Computed values

## IrSe2 (P42/mnm)
rev-vdW-DF2 results
density of states within about 0.2 eV of the Fermi level: 1.151 states/eV per atom

## Nb5Pd (Cmmm)
PBEsol results
density of states within about 0.2 eV of the Fermi level: 0.846 states/eV per atom

## Mn4Ru2Al3Ga3 (I4/mmm)
r2SCAN+rVV10 results
computed band gap: 0.00 eV

## L12 Ni3Fe (Pm-3m), uniaxially strained by -2% along [110]
OFR2 results
density of states within about 0.2 eV of the Fermi level: 0.706 states/eV per atom
mean Fermi velocity: 3.185 10⁵ m/s
spin polarisation near the Fermi level: -58.33 %
largest spin moment on one atom: 2.943 μB
expt.: unstrained Ni3Fe (Cu3Au type (L1_2), Pm-3m): ordered moment = 2.97 μB (for Fe, 298 K, neutron diffraction and magnetization)

## TaGaSeCl4 (C2), uniaxially strained by -3% along [100]
M05-2X results
computed smallest direct gap: 4.921 eV

## W7Ru (C2/m)
LDA results
density of states within about 0.2 eV of the Fermi level: 0.749 states/eV per atom

## Cs4Ca4SbPAs2 (I4mm)
LDA results
volume: 35.4 Å³ per atom

## In2Ga4Te3SSe2 (Cm)
rVV10 results
volume: 30.0 Å³ per atom

## TlAsF6 (R-3)
WC results
computed band gap: 4.79 eV

## Rh2PdAuNi4Ge4 (I4mm)
PBEsol results
lowest optical phonon at the zone centre (negative if imaginary): 64.18 cm⁻¹

## Mn2AlPd9 (P-3m1)
HSE06 results
volume: 14.9 Å³ per atom

## In4PN2Sb (Pm)
PBEsol results
volume: 21.3 Å³ per atom

## B2PAs (I-42d), uniaxially strained by -4.5% along [110]
PBEsol+D3 results
volume: 12.0 Å³ per atom

## cubic perovskite BaNbO3 (Pm-3m)
PBEsol results
volume: 13.5 Å³ per atom
expt.: volume = 13.18 Å³/atom (diffraction)

## VMo2AlN4 (P3m1)
PET-OMAD-S (machine-learned potential) results
shear modulus (Hill average): 47.84 GPa
Young's modulus (Hill average): 134.4 GPa
elastic constant C11: 292.1 GPa
elastic constant C12: 221.4 GPa
elastic constant C13: 193.8 GPa
elastic constant C33: 321.2 GPa

## YLa (P-6m2)
PET-OMat-S (machine-learned potential) results
energy of formation: 0.04 eV per atom

## Li2InGaTe4 (I-4)
r2SCAN results
remark: without LO-TO splitting
top optical phonon: 322 cm⁻¹

## PtS2Cl6 (P-1), under an applied pressure of 8 GPa
HSE06+D3(BJ) results
computed band gap: 2.89 eV

## Sn2GeSi2 (R-3m)
PET-MAD-S 1.6 (machine-learned potential) results
remark: without LO-TO splitting
top optical phonon: 414 cm⁻¹

## NaAg2BiBr4Cl2 (P1)
r2SCAN results
remark: doubtful
hole mass (harmonic mean over directions): 1.211 m_e

## K4IBrCl2F4 (Amm2), biaxially strained by -3% in the (001) plane
r2SCAN results
lattice constant a: 5.247 Å
lattice constant b: 5.249 Å
lattice constant c: 20.68 Å
density: 2.974 g/cm³
mean distance to the nearest neighbour: 2.437 Å
shortest distance from Cl to its first shell of neighbours: 2.213 Å

## cubic ZnS, biaxially strained by -0.5% in the (111) plane
PBEsol results
volume: 19.0 Å³ per atom
expt.: unstrained ZnS (F-43m): volume = 20.51 Å³/atom (diffraction)

## CaMgGa3 (I-4m2)
PBEsol results
lowest optical phonon at the zone centre (negative if imaginary): 88.91 cm⁻¹

## PtSb2 (Pnnm)
HSE06 results
lowest optical phonon at the zone centre (negative if imaginary): 78.80 cm⁻¹

## KSnH (P21/m)
PET-MAD-S 1.6 (machine-learned potential) results
remark: without LO-TO splitting
top optical phonon: 1542 cm⁻¹

## SrSnHgO2Cl2 (Cm)
PBEsol results
volume: 20.9 Å³ per atom

## AcAgOSe (P4/nmm)
r2SCAN+D3(BJ) results
computed band gap: 1.52 eV

## AsSeCl (P3m1), biaxially strained by +1.5% in the (0001) plane
LDA results
remark: without LO-TO splitting
top optical phonon: 271 cm⁻¹

## LaSrMg4 (F-43m)
r2SCAN results
electron-phonon coupling constant λ: 0.302
electrons' mean free path at 300 K: 6.522 nm

## VMoSe2Te2 (P-6m2)
rVV10 results
volume: 23.8 Å³ per atom

## CuNiSb2 (P-3m1)
HISS results
density of states within about 0.2 eV of the Fermi level: 0.282 states/eV per atom
mean Fermi velocity: 9.252 10⁵ m/s

## Mo2Ag2Cu (I4mm)
vdW-DF-cx results
density of states within about 0.2 eV of the Fermi level: 0.683 states/eV per atom